We ran HSE06-D3(BJ)//r²SCAN+rVV10 on the reaction In(CH3)3(g) → In(CH3)2* + CH3* (dissociative adsorption) at the two atoms of one dimer (bare As and bare As) on clean GaAs(001)-β2(2×4) (topmost dimer, cell area 2.55 nm²) (remark: r2SCAN+rVV10 missed its lab check on barriers) and found that its activation barrier (from the adsorbed state) is 1.25 eV, its transition-state energy (relative to the separated reactants) is 0.39 eV, its reverse barrier is 2.13 eV and its overall barrier (largest rise from any state to a later one) is 1.25 eV.

When the N_O defect in hafnon (HfSiO4) (charge +2, spin 1/2, about C1 symmetry, nucleus: Hf with 7 O at 2.01 to 2.46 Å and 1 N at 2.19 Å, 2.19 Å from the atom with the most spin) is calculated with HSE06 (remark: a lower, rearranged state exists; the isotropic part lacks core polarization), the isotropic ¹⁷⁷Hf hyperfine coupling a is -12.6 MHz and the axial ¹⁷⁷Hf hyperfine coupling b (A∥ = a + 2b) is -0.60 MHz.

When atomic chlorine adsorbed on the GaN(10-10) surface with one OH on each topmost Ga atom and one H on each topmost N atom (areal density of adsorbates: 1.01 nm⁻²) is calculated with rev-vdW-DF2//r²SCAN+rVV10 (remark: not checked against measurements), the adsorption energy (negative if bound) is -1.00 eV and the adsorption energy (against half a free Cl2 molecule) is 0.42 eV.

When the O_N defect in β-Si3N4 (q = +1, N site (3 × Si, 1.73 Å)) is calculated with r2SCAN, the Bader charge of Si (mean over 3 atoms 1.8 Å from the defect's centre) is 3.09 e, the Bader charge of N (mean over 9 atoms 2.8 Å from the defect's centre) is -2.31 e, the Bader charge of N (mean over 2 atoms 2.9 Å from the defect's centre) is -2.31 e and the Bader charge of Si (one atom 3.4 Å from the defect's centre) is 3.09 e.

We ran PBE0-D3(BJ) on r²SCAN+rVV10 geometries on the reaction Si-CH3 + HCl → Si-Cl + CH4 of one molecule with one Si-CH3 bond in organosilicate glass (SiCOH) with one methyl group to three Si (modelled as Si30C10O55H30) (at one 1.84 Å bond picked as typical, with the attacked Si bonded to 3 O and 1 C, and the leaving C to 3 H and 1 Si at angles of 107°, 113° and 114° to the bond) (remark: the glass is a bond-switching model) and found that its computed gap of the cell at Γ (before the molecule comes) is 8.08 eV, its computed gap of the cell at Γ (with the molecule beside it, before it reacts) is 8.13 eV, its computed gap of the cell at Γ (at the transition state) is 6.75 eV and its computed gap of the cell at Γ (in the product) is 8.11 eV.

When a large island, one atomic layer thick, on the (111) facet of Al [Fm-3m] (reconstruction neglected, 2D equilibrium crystal shape at 0 K based on densely packed A (square microfacet) and B (triangular microfacet) ledges and open ledges along [11-2]) is calculated with LDA on rescaled PBEsol geometries (remark: the same calculation in r2SCAN+rVV10 missed its lab check; not converged with the slab's thickness or the k-mesh), the ratio of the island's greatest width to its least is 1.06, the share of the island's perimeter (taken by the A step) is 34 %, the share of the island's perimeter (taken by the B step) is 29 % and the share of the island's perimeter (taken by the open step along [11-2]) is 37 %.

When the reaction SiH3N(CH3)2* → N(CH3)2* + SiH3* on Si-terminated IrSi(011) (axes b < a < c) precovered with 3.8 PF3 per nm² (surface cell area 1.57 nm²) is calculated with optB88-vdW//rev-vdW-DF2 (remark: the same calculation in rev-vdW-DF2 missed its lab check on clean surfaces' barriers; only an estimate, as no saddle converged), the activation barrier from the adsorbed reactant is 1.49 eV and the energy of the transition state relative to the gas-phase reactant is 0.62 eV.

When the reaction B2H6 → B2H6* (in which its B-H bond parts) on amorphous Al2O3 with 7.2 OH per nm² (1.11 nm² cell, gas at 10 Pa) is calculated with transition-state theory on ωB97M-V//r²SCAN+rVV10 (remark: r2SCAN+rVV10 missed its lab check on sticking probabilities; one patch of a glass that a learned potential made; other bonds change too; the slab has a lower form; with estimated vibrations), the log10 of the reverse rate constant in s⁻¹ (250 °C) is 4.2.

We ran RPBE on r²SCAN geometries on slip by 1/3[2-1-10] on (01-11) in MoP [P-6m2] (remark: not checked against measurements) and found that its unstable stacking fault energy (relaxed only along the normal) is 1879 mJ/m².

We ran optB88-vdW//rev-vdW-DF2 on BH3 adsorbed on Mo(111) (remark: the same calculation in rev-vdW-DF2 missed its lab check) and found that its adsorption energy (negative if bound) is -2.64 eV.

We ran transition-state theory on r²SCAN+rVV10 on one triplet O2 molecule in non-crystalline Al2SiO5 (one simulation cell's bottleneck, Al4Si2O6 ring, centered 1.77 Å from the closest atom of the pristine glass, closest contact O···O = 2.41 Å) (remark: not checked against measurements; a learned potential made the glass; the search can miss sites where the gas takes an electron or reacts; uncertain by an order of magnitude or more; a real film may be far more permeable) and found that its log10 of the permeability in mol/(m s Pa) (that cell's, dilute gas, 25 °C) is -44.3, its log10 of the permeability in mol/(m s Pa) (that cell's, dilute gas, 200 °C) is -33.6, its log10 of the permeability in mol/(m s Pa) (that cell's, dilute gas, 400 °C) is -28.1 and its log10 of the permeability in mol/(m s Pa) (that cell's, dilute gas, 900 °C) is -22.5.

In the lab, AlHfNi2 (Fm-3m) shows a = 6.08 Å. When Heusler AlHfNi2 is calculated with r2SCAN, the lattice constant a is 6.042 Å.

When the aqueous reaction H11N5Si3 (SMILES N[Si]1(N)N[SiH2]N[SiH2]N1) + H2O → Si(OH)(NH2)2(NHSiH2NHSiH2NH2) (undissociated solutes at 1 mol L⁻¹ in pure water, no explicit solvent molecules) is calculated with PBE0-D3(BJ)/SMD//B3LYP-D4 (remark: checked against only a few measurements), the Gibbs energy of reaction at 25 °C is -30.7 kJ/mol.

We ran r2SCAN on C substituting for Si at the (110) stacking fault in WSi2 [I4/mmm] (one half-crystal displaced by 1/4[1-11] relative to the other) and found that its magnetic moment of C (on the site nearest the fault plane) is 0.13 μB.

We ran rev-vdW-DF2 on the band of the symmetric Si-Cl stretch of Cl bonded to Si (mixed with the motion of the slab's own bonds; skeletal bend at Si bonded to three Cl and O; one mode per cell) at the reacting site after the step O-H* + Si(nPr)Cl3 → O-SiCl3* + C3H8 on α-cristobalite SiO2(101) with 4.9 single silanols per nm² (1.6 nm² cell) (remark: not checked against measurements; the product may have lower forms; less sure, as it couples to atoms that were held) and found that its infrared intensity (per cell, field normal to the surface) is 29 km/mol.

We ran r²SCAN+rVV10 on polar orthorhombic (Pca21) Hf0.5Zr0.5O2 with Sc on 6.25% of the cation sites and compensating vacancies on 1.56% of the O sites ((111) film at 0% biaxial strain, one quasi-random Hf15Zr15Sc2O63 cell) and found that its effective coordination number of Sc is 6.2, its mean bond length of Sc is 2.137 Å, its effective coordination number of Hf is 6.7, its mean bond length of Hf is 2.129 Å, its effective coordination number of Zr is 6.7 and its mean bond length of Zr is 2.142 Å.

We ran r2SCAN on an In atom (neighbours O at 2.08, 2.11, 2.11, 2.15 and 2.21 Å; nearest metal In at 3.12 Å; 2.4 Å from the defect) at interstitial H (charge +1; as a hydroxyl; nearest metals In at 2.4 Å, In at 2.4 Å, In at 2.8 Å, In at 2.9 Å and In at 3.3 Å) in amorphous In2O3 (a-In2O3) (remark: such values missed their lab check, which had only other elements; a learned potential made the glass) and found that its quadrupole coupling C_Q of ¹¹⁵In is 272 MHz and its field-gradient asymmetry η is 0.54.

When the reaction AlCpI* → Al(Cp)* + I* on Al/Sc-terminated Al3Sc(111) is calculated with harmonic transition-state theory on rev-vdW-DF2 (remark: this method missed its lab check on barriers), the log10 of the forward rate constant in s⁻¹ (200 °C) is 11.6, the log10 of the forward rate constant in s⁻¹ (300 °C) is 11.7, the log10 of the forward rate constant in s⁻¹ (400 °C) is 11.8 and the log10 of the backward rate constant in s⁻¹ (300 °C, per site at unit coverages) is 10.2.

We ran r²SCAN+rVV10 on an unsupported w-AlN(11-20) film (P6_3mc, 10 cation layers) (both in-plane lattice parameters strained by -2%, bare faces) (remark: not checked against measurements) and found that its in-plane stress along the cell's 4.87 Å edge (of the equally strained bulk crystal, positive if tensile) is -8.44 GPa, its in-plane stress perpendicular to the cell's 4.87 Å edge (of the equally strained bulk crystal, positive if tensile) is -8.55 GPa, its in-plane shear stress magnitude along the cell's 4.87 Å edge (of the equally strained bulk crystal) is 0.00 GPa, its surface stress along the cell's 4.87 Å edge (positive if tensile) is 0.17 N/m, its surface stress perpendicular to the cell's 4.87 Å edge (positive if tensile) is 0.26 N/m and its magnitude of the shear surface stress along the cell's 4.87 Å edge is 0.00 N/m.

We ran transition-state theory on optB88-vdW//r²SCAN+rVV10 on the reaction Hf(MeCp)2Me(OMe) → C14H19HfO* + H* (by C-H scission; Hf(MeCp)2Me(OMe) = methoxo(methyl)bis(methylcyclopentadienyl)hafnium) at a full inhibitor layer of ethanol (bound by EtOH → C2H5O* + ½ H2; 6.7 per nm²) on clean W(110) surface (1.48 nm² surface unit cell, gas-phase pressure of 10 Pa) (remark: not checked against measurements; a product has no bond to the surface, and might desorb; an unconfirmed saddle; assumes that the H is carried off; its electronic state is in doubt; the inhibitors move aside, over an unknown barrier; with estimated vibrations) and found that its log10 of the net rate per site in s⁻¹, ignoring competing reactions (150 °C) is -27.0, its log10 of the net rate per site in s⁻¹, ignoring competing reactions (250 °C) is -22.7 and its log10 of the net rate per site in s⁻¹, ignoring competing reactions (350 °C) is -19.7.

When dissolved Mo in TaN [P-6m2] (rich limits set by the pure elements or spontaneous vacancies, ignoring other compounds) is calculated with r2SCAN (remark: not checked against measurements; a lower, disordered structure isn't counted; this route is in doubt), the equilibrium activation energy of diffusion as an interstitial, from its most stable site (Ta-rich) is 14.45 eV and the equilibrium activation energy of diffusion as an interstitial, from its most stable site (N-rich) is 17.10 eV.

When an N vacancy in a stack of amorphous HfO2 between TiN(001) electrodes (4.2 Å inside the electrode from interface 1, at a site bonded to 6 Ti, 8.6×10¹³ per cm²) is calculated with PBEsol (remark: one site in one model; not checked against measurements), the formation energy at the electrode's Fermi level (against N2 molecules) is 2.71 eV.

We ran HSE06 on r²SCAN geometries on an O atom (bonded to 4 Zn; 2.78 Å from the defect) at an O vacancy holding one H (charge -1; as H on metal; the missing O was bonded to 1 In and 3 Zn; nearest metals Zn at 1.8 Å, Zn at 2.2 Å, In at 2.3 Å, Zn at 2.5 Å and Zn at 3.1 Å) in amorphous In-Zn oxide (In:Zn = 1:5) (remark: such values missed their lab check; a learned potential made the glass; it may ionize in a larger cell; metals trap two of the electrons, and in HSE06 such forms are almost never as stable as charge +1; the sign means little, as η is near 1) and found that its quadrupole coupling C_Q of ¹⁷O is 1.78 MHz.

We ran rev-vdW-DF2 on Al(CH3CH(CH2)CH3)2* + RhCl(CO)2* → Al(CH3CH(CH2)CH3)2Cl* + Rh(CO)2* on the Al/Rh-terminated RhAl(110) surface (remark: this method missed its lab check) and found that its activation barrier from the separately adsorbed reactants is 0.45 eV.

We ran DD-RSH-CAM on Hf on Zr's site in ZrO2 [P42/nmc] and found that its lowest stable charge is 0.00 e.

We ran HSE06 (partly with r²SCAN force constants) + T-matrix and Boltzmann transport on the Be_In defect in GaInZnO4 [R3m] (ordered approximant, charge state q = -1, with Be off-centering, 1 x 10^20 defects per cm³, electron–phonon scattering not included, orientational average) (remark: the same calculation in r2SCAN missed its lab check on dopants that give free carriers; the defect's scattering is probably a little low; the real, disordered material conducts heat much less well; probably a little high, from the phonon mesh) and found that its reduction of the lattice thermal conductivity at 300 K is 18 % and its added thermal resistivity at 300 K is 8.5 m K/kW.

When the gas-phase reaction SiCl(CH3)3 + Si(NH2)3 → Si(CH3)3 + SiCl(NH2)3 (second reactant: a molecular model of a K centre, which is a threefold Si with an unpaired electron; surface modeled: silicon nitride) is calculated with ωB97X-D3(BJ), the activation entropy at 298 K and 1 bar (from separated reactants, doublet path) is -181.0 J/(mol K) and the zero-point contribution to the activation enthalpy (from separated reactants, doublet path) is 7.4 kJ/mol.

We ran HSE06 on wurtzite AlN with Y on 25% of the cation sites (stress-free, one quasi-random Al36Y12N48 cell) (remark: the same calculation in r2SCAN+rVV10 missed its lab check) and found that its electromechanical coupling kt² is 11.6 %.

We ran PBE0-D3(BJ)/SMD//B3LYP-D4 on the Si–O bond-breaking reaction of the SiO2 model cluster SiF3-OSi(OH)3 with HO2⁻ (O–O bond retained) in water (3 extra explicit H2O, [etchant] = 1 M, associative pathway) (remark: this method missed its lab check) and found that its Gibbs energy barrier at 25 °C (largest rise from the reactants or any minimum reached first, even off the path) is 59.3 kJ/mol and its log10 of the Eyring rate per bond in s⁻¹ (25 °C, 1 mol/L of etchant) is 2.4.

When a Ga atom (bonded to 4 O; 3.25 Å from the defect) at an O vacancy holding two H (charge 0; as two H on metals; the missing O was bonded to 3 Ga; nearest metals Ga at 1.8 Å, Ga at 2.0 Å, Ga at 2.4 Å, Ga at 2.8 Å and Zn at 3.2 Å) in amorphous In-Ga-Zn oxide (In:Ga:Zn = 1:4:1) is calculated with LAK on r²SCAN geometries (remark: such values missed their lab check; a learned potential made the glass; the sign means little, as η is near 1), the quadrupole coupling C_Q of ⁷¹Ga is -23.2 MHz.

We ran rev-vdW-DF2 on a rhombohedrally stacked H-MoTe2 bilayer (AbA/BcB from bottom to top) (compressive normal stress of 1 GPa across the layers, letters run bottom to top, capital letters denote anions) (remark: not checked against measurements) and found that its electrostatic potential step (vacuum above minus below) is -72.7 mV, its interlayer shear mode of rigid layers is 19.2 cm-1, its interlayer breathing mode of rigid layers is 29.7 cm-1, its splitting of the top two valence bands at K is 87 meV and its mean electrostatic potential at the upper layer's atoms minus the lower's is -68.4 mV.

We ran scalar-relativistic r²SCAN on an isolated pair of neutral Ag and Bi atoms (lowest electronic state found, positive if the Bi end is positive) and found that its dipole moment (0.9 Å apart) is 1.90 D, its dipole moment (1 Å apart) is 2.20 D, its dipole moment (1.1 Å apart) is 1.20 D, its dipole moment (1.2 Å apart) is -0.62 D, its dipole moment (1.3 Å apart) is 0.43 D and its dipole moment (1.4 Å apart) is 0.58 D.